Computed values

tetragonal MgLaRhSi$_{2}$ (space group I-4m2), Al$_{\mathrm{Si}}$, substituted fraction x = 1/10 | HSE06 hybrid DFT | density of states within about 0.4 eV of the Fermi energy: 0.403 states/eV per atom
BeSe, sheet | HSE06 hybrid DFT | calculated maximum gap around the Fermi energy: 3.975 eV | calculated HOMO-LUMO energy gap ΔE$_{HL}$: 3.975 eV
(100) tetragonal LaNiAs$_{2}$ surface (space group P4/nmm), 9.9 Å thick | HSE12 | density of states within about 0.2 eV of the Fermi energy: 0.341 states/eV per atom
orthorhombic V$_{2}$PdNi (space group Cmmm) | r2SCAN meta-GGA | volume: 13 Å³ per atom
Rb2HOCl (space group P21/m) | HSE12s | calculated band gap: 5.4 eV
tetragonal Y$_{5}$CuGa$_{4}$ (space group P4/mmm) | HSE06 hybrid DFT | calculated band gap: 0.0 eV
orthorhombic VAu$_{4}$ (space group Fmmm) | r²SCAN+D3(BJ)-ATM | density of states within about 0.4 eV of the Fermi energy: 0.463 states/eV per atom | largest on-site spin moment: 2.076 μ_B; vs experiment: VAu4 (I4/m): ordered moment = 1 μB (for V, pulsed-field magnetization)
orthorhombic Ga$_{5}$AlAs$_{2}$Sb$_{4}$ (space group Pmm2), Bi$_{\mathrm{Sb}}$ (site 4 of 4), substituted fraction x = 1/8 | optB86b-vdW (remark: doubtful: it includes the strain energy of another functional's geometry) | substitutional energy: 0.5 eV
monoclinic LaPtSn$_{2}$ (space group P2$_{1}$/m) | AM05 | density of states within about 0.4 eV of the Fermi energy: 0.388 states/eV per atom
UO2Br (space group Cmcm), sheet, 1 layer | r²SCAN+D3(BJ) | cleavage energy E$_{cl}$: 0.2 J m⁻²
MoWP2O8F2 (space group P-1) | DFT (PBEsol) (remark: doubtful: the cells may be in different spin or electronic states, so their differences needn't come from the stated change) | cell parameter a: 5.256 Å | lattice constant b: 5.374 Å | unit-cell parameter c: 7.531 Å
orthorhombic CdZn$_{3}$Se$_{3}$Te (space group Imm2) | DFT (PBEsol) | harmonic mean of the directional hole effective masses: 0.190 m0
(0001) trigonal Ca$_{2}$Pd$_{6}$Sn surface (space group P-3m1), 11.9 Å thick | HSE06 hybrid DFT | calculated band gap: 0.0 eV
β-Ti$_{3}$Au, Ta$_{\mathrm{Au}}$, substituted fraction x = 1/8 | r2SCAN meta-GGA | substitutional energy: 2.3 eV
tetragonal In$_{2}$Ga$_{3}$AlSb$_{6}$ (space group P-4m2) | DFT (PBEsol) | K$_{0}$: 48 GPa
orthorhombic ZrTe$_{5}$ (zirconium pentatelluride) (space group Cmcm), Cl$_{\mathrm{Te}}$ (next to 4 Te and 2 Zr), substituted fraction x = 1/30 | rVV10 | calculated HOMO-LUMO energy gap ΔE$_{HL}$: 0.000 eV
wurtzite-stannite Cu$_{2}$CdSiS$_{4}$, Br$_{\mathrm{S}}$ (site 2 of 3), substituted fraction x = 1/16 | r2SCAN meta-GGA | substitutional energy: 1.9 eV
YNi2Zn4 (space group P42/mnm), (001) surface, 6.0 Å film | DFT (PBEsol) | workfunction: 4.1 eV
(100) tetragonal Cs$_{2}$CaCl$_{2}$I$_{2}$ surface (space group I4/mmm), 13.5 Å thick | DFT (PBEsol) | γ$_{surf}$: 0.2 J m⁻²
SrAg2Al3 (space group P6/mmm), neutral Xe interstitial, 36-atom cell, from the pure elements | PET-OMat-S (machine-learned potential) | formation energy E$_{f}$: 3.7 eV
tetragonal STO (space group I4/mcm), Si$_{\mathrm{O}}$ (4-fold site), substituted fraction x = 1/24 | PBEsol+SOC | total spin magnetic moment of the cell: 2 μ_B | largest on-site spin moment: 0.453 μ_B | highest atom-resolved orbital moment m$_{L}$ in absolute value: 0.001 μ_B
BaLa2Se3 (space group P-3m1), neutral Se vacancy (next to 3 Ba and 3 La), 24-atom cell | HSE06 hybrid DFT | density of states within about 0.4 eV of the Fermi energy: 0.386 states/eV per atom
cubic Fr$_{2}$NaTlCl$_{6}$ (space group Fm-3m), neutral Tl$_{\mathrm{Fr}}$, 40-atom simulation cell | HSE06 hybrid DFT | calculated HOMO-LUMO energy gap ΔE$_{HL}$: 3.105 eV
Ta2Nb2Ru (space group I4/mmm), Sc substituting for Ta, 1 in 10 | r²SCAN+SOC | density of states within about 0.4 eV of the Fermi energy: 0.673 states/eV per atom
YAlSi2 (space group P-3m1) | DFT (PBEsol) | C$_{33}$: 125.8 GPa | C$_{44}$: 56.22 GPa | ν$_{H}$: 0.287 | longitudinal sound speed in the polycrystalline material: 6.211 km s⁻¹ | transverse elastic wave velocity in the polycrystal: 3.392 km s⁻¹ | Debye temperature derived from elastic moduli: 420.8 K
trigonal TiSi$_{2}$ (titanium disilicide) (space group P3$_{2}$12), Ag$_{\mathrm{Si}}$, substituted fraction x = 1/18 | r2SCAN meta-GGA | density of states within about 0.4 eV of the Fermi energy: 0.481 states/eV per atom
D022 niobium trialuminide, Zn$_{\mathrm{Nb}}$, substituted fraction x = 1/9 | r2SCAN meta-GGA | cell parameter a: 3.858 Å | unit-cell parameter c: 8.501 Å | mean dopant-site bond length (CN = 12): 2.831 Å | change in average atomic volume: 0.341 %
rhombohedral YTlSeTe (space group R3m), Zr$_{\mathrm{Y}}$, substituted fraction x = 1/7 | HSE06 hybrid DFT | calculated HOMO-LUMO energy gap ΔE$_{HL}$: 0.544 eV | total spin magnetic moment of the cell: 1 μ_B | largest on-site spin moment: 0.573 μ_B
trigonal ScPdGe (space group P31m), As$_{\mathrm{Ge}}$ (next to 6 Pd and 3 Sc), substituted fraction x = 1/9 | r2SCAN meta-GGA | density of states within about 0.4 eV of the Fermi energy: 0.513 states/eV per atom
(11-20) trigonal V$_{3}$WAl$_{2}$C$_{2}$ surface (space group P3m1), 7.3 Å thick | r²SCAN+SOC (remark: doubtful: it includes the strain energy of another functional's geometry) | γ$_{surf}$: 2.9 J m⁻²
tetragonal YRhPO (space group P4/nmm) | HSE06 hybrid DFT | density of states within about 0.2 eV of the Fermi energy: 0.303 states/eV per atom
B20 PdAl, Sn$_{\mathrm{Pd}}$, substituted fraction x = 1/32 | DFT (PBEsol) | density of states within about 0.4 eV of the Fermi energy: 0.166 states/eV per atom